Simulation summary

compound; symmetry; system; measured; functional; remark; result
Ir3La; R-3m; at 4 GPa; -; PBEsol; -; V/N 17.8 Å³ per atom
LiScTe2; R-3m; -; -; PW91; -; hole conductivity effective mass (directional harmonic mean) 0.272 m0
AgInS2 (silver indium sulfide); R-3m; with the lattice vectors of AgBiS2; -; MACE-MPA-0 (machine-learned potential); without LO-TO splitting; maximum zone-center phonon frequency (no LO-TO splitting) 217 cm-1
HgS4Zn3; Pm; -; -; Stillinger-Weber (force field); -; V/N 21.1 Å³ per atom
Pb3S2Se; Immm; +0.75% axial strain in the [100] direction; -; PBEsol; -; "E_strained − E_unstrained 0.287 meV per atom; uniaxial stress (+ tensile, − compressive) 0.462 GPa"
Cu2GaInO4; C2/m; +1% axial strain in the [001] direction; -; r2SCAN; -; effective mass of electrons 0.48 m0
Tm3Ni4Ge4; Immm; -; -; PBE; -; "cell parameter a 3.737 Å; cell parameter along the b axis 4.105 Å; unit-cell parameter c 24.30 Å"
HfTiO4 (hafnium titanate); I-4m2; -; HfTiO4 (orthorhombic alpha-PbO2 type, disordered, Pbcn): formation enthalpy -2034 kJ/mol (powder, 298 K, oxide-melt solution calorimetry with tabulated oxide enthalpies); PBE; doubtful: it includes the strain energy of another functional's geometry; E_form -3.26 eV per atom